First-principles data

* CdCrSi4O10 (space group P4/ncc), on the lattice of MgCrSi4O10: r2SCAN highest spin magnetic moment among all atomic sites 3.139 μ_B
* CuCr4AlSe8 (space group F-43m), uniaxially strained by +2% along [110]: optB86b-vdW highest spin magnetic moment among all atomic sites 2.924 μ_B
* CrB2 (space group Cmmm), ↑↓↑↓ spin order: LDA highest spin magnetic moment among all atomic sites 0.978 μ_B; vs experiment: CrB2 (hexagonal C32 (AlB2-type), P6/mmm): ordered moment = 0.5 μB (single crystal, for Cr, neutron scattering)
* KGeVCl6 (space group C2), spins up-down-up-down: r2SCAN highest spin magnetic moment among all atomic sites 2.033 μ_B, energy relative to the ferromagnetically initialized solution 83.46 meV per V atom
* RbCoBiCl6 (space group P312), ferromagnetic: SCAN highest spin magnetic moment among all atomic sites 2.551 μ_B
* Sr2CoZnO2Te2 (space group P3m1): mBEEF highest spin magnetic moment among all atomic sites 2.403 μ_B
* CrFeIr2 (space group Pmmm), (001) biaxial strain, ε = +2%: HISS (remark: doubtful: the run may have ended in a false, metastable or unconverged electronic or spin state) highest spin magnetic moment among all atomic sites 3.583 μ_B
* VGaF3 (space group Pm-3m), (001) biaxial strain, ε = -1%: PBEsol highest spin magnetic moment among all atomic sites 2.214 μ_B, elastic strain energy 1.616 meV/atom, ⟨σ∥⟩ (tension positive) -1.969 GPa
* Sn2MnSe3S3 (space group Cm): HISS highest spin magnetic moment among all atomic sites 3.971 μ_B
* Ag2FeCuP2O8 (space group P-4), uniaxial strain ∥ [001]: +3%, transverse dimensions constant: HSE06 (remark: doubtful: it relaxed to a cell whose proportions differ from the given one's by over 8%) highest spin magnetic moment among all atomic sites 3.546 μ_B, elastic strain energy 1.919 meV/atom, tension-positive uniaxial stress 1.433 GPa
* Bi2FeScO6 (space group P4/mmm), at the lattice parameters of Bi2FeAlO6: HSE06 highest spin magnetic moment among all atomic sites 0.939 μ_B
* LaNiO6I (space group P312): BLYP highest spin magnetic moment among all atomic sites 1.559 μ_B
* Ba2LaRuO6 (space group R-3), uniaxially strained by +1% along [0001]: mBJ highest spin magnetic moment among all atomic sites 2.116 μ_B; vs experiment: unstrained Ba2LaRuO6 (P-1): ordered moment = 1.96 μB (powder, for Ru, neutron diffraction)
* CrMn2I6 (space group C2/m), +1% equibiaxial strain in (001), other strain components zero: HSE06 highest spin magnetic moment among all atomic sites 4.549 μ_B
* CoCrS2Br2, free-standing 2D crystal, uniaxial strain of +1% parallel to the shortest primitive vector: PBEsol highest spin magnetic moment among all atomic sites 2.820 μ_B, elastic strain energy 0.730 meV/atom, in-plane uniaxial stress (+ tensile, − compressive) 0.979 N/m
* Cr4SnS8 (space group F-43m), AFM ↑↑↓↓: HSEsol highest spin magnetic moment among all atomic sites 2.904 μ_B